Q: What does GGA-PBEsol give for Al2 Rh1 Ru1 (space group Fm-3m)?
A: The volume is 13.1 Å³/atom.

Task: estimate the r²SCAN result for Au2 Cd1 Se3 Si1 Te1 (space group Cm).
Answer: volume 26.4 Å³/atom

Q: What does GFN1-xTB (tight binding) give for ordered In0.5Ga0.25Al0.25As (space group P3m1)?
A: The volume is 24.6 Å³/atom.

Task: estimate the LAK result for Ca2 H1 N1 (space group P-3m1).
Answer: volume 16.6 Å³/atom
Experimentally, Ca2 H1 N1 (Fd-3m) has a volume of 16.28 Å³/atom (293 K, diffraction).

Q: What does mBEEF give for Ir4 Sc1 Y1 (space group F-43m)?
A: The volume is 16.8 Å³/atom.

Q: What does PET-OMAD-S (machine-learned potential) give for O12 Sc5 W1 Y1 (space group P1)?
A: The volume is 11.6 Å³/atom.

Task: estimate the DFT-LDA result for ordered InAs0.4Sb0.6 (space group I-4m2).
Answer: volume 31.2 Å³/atom

Task: estimate the EAM (force field) result for Cu1 Ni2 Pd1 (space group P2/m).
Answer: volume 12.3 Å³/atom

Task: estimate the r2SCAN+rVV10 result for TiWSTe3 (space group Cm).
Answer: volume 24.7 Å³/atom

Task: estimate the GGA-PBEsol result for ScGaAl2N4 (space group Cmmm) (-1.2% uniaxial strain along [100]).
Answer: volume 9.3 Å³/atom

Q: What does r²SCAN give for AlVO4 (space group F-43m)?
A: The volume is 20.9 Å³/atom.

Q: What does GGA-PBEsol give for ordered In0.25Ga0.75As0.5Sb0.5 (space group Amm2) (at 4 GPa)?
A: The volume is 25.3 Å³/atom.

Q: What does r²SCAN give for As1 Bi1 Ca1 O6 (space group P312) (under biaxial strain of -1% in the (11-20) plane)?
A: The volume is 12.9 Å³/atom.

Q: What does GGA-PBEsol give for Hf3 In1 Ti2 (space group Cmmm)?
A: The volume is 19.7 Å³/atom.

Q: What does r²SCAN give for ordered Ti2Mo0.5W0.5Al3 (space group C2/m) (+0.8% [010] uniaxial strain)?
A: The volume is 15.7 Å³/atom.

Task: estimate the SevenNet-0 (machine-learned potential) result for Co1 N1 Zn3 (space group P4/mmm).
Answer: volume 12.3 Å³/atom

Task: estimate the r²SCAN result for Ge1 Pb1 Si2 Sn4 (space group Cm) (under biaxial strain of +3% in the (001) plane).
Answer: volume 31.0 Å³/atom

Task: estimate the r²SCAN result for O2 Sc1 Sn1 (space group R-3m).
Answer: volume 14.9 Å³/atom

Q: What does PET-OMAD-S (machine-learned potential) give for F1 Na3 Te1 (space group Pm-3m)?
A: The volume is 20.4 Å³/atom.

Task: estimate the r²SCAN result for ordered Mg0.25Cd0.25Hg0.25Zn0.25S (space group Pm).
Answer: volume 23.3 Å³/atom

Q: What does HSEsol give for Ca1 Ga1 Zn1 (space group P6_3/mmc)?
A: The volume is 20.9 Å³/atom.

Q: What does HSE give for delafossite PdCoO2 (under biaxial strain of +2.4% in the (0001) plane)?
A: The volume is 10.5 Å³/atom.

Q: What does GGA-PBEsol give for N3 Ti5 W1 (space group P3m1)?
A: The volume is 12.1 Å³/atom.

Q: What does r²SCAN give for C1 Ga2 Ru2 Y1 (space group P4/mmm)?
A: The volume is 15.2 Å³/atom.

Task: estimate the BEEF-vdW result for Ag2 Al1 Ga1 Sr1 (space group Imm2).
Answer: volume 23.3 Å³/atom

Task: estimate the r2SCAN+rVV10 result for Ag2 S4 W1 (space group I-42m) (+3% [100] uniaxial strain).
Answer: volume 24.2 Å³/atom

Q: What does r²SCAN give for Al1 As4 B3 (space group R3m) (at 10 GPa)?
A: The volume is 14.7 Å³/atom.

Task: estimate the revTPSS result for Au1 Ca2 Pd1 (space group Fm-3m).
Answer: volume 22.3 Å³/atom

Q: What does GGA-PBEsol give for Nb3 Ru1 (space group Pm-3n)?
A: The volume is 16.6 Å³/atom.

Task: estimate the PET-OMAD-S (machine-learned potential) result for Cu2 La2 N1 Sb2 (space group I4/mmm).
Answer: volume 21.7 Å³/atom

Task: estimate the rVV10 result for CdGe2I6 (space group C2/m).
Answer: volume 36.7 Å³/atom

Q: What does HISS give for InTe-II (-3% [111] uniaxial strain)?
A: The volume is 29.6 Å³/atom.
As measured, unstrained InTe (Fm-3m) has a volume of 29.22 Å³/atom (diffraction).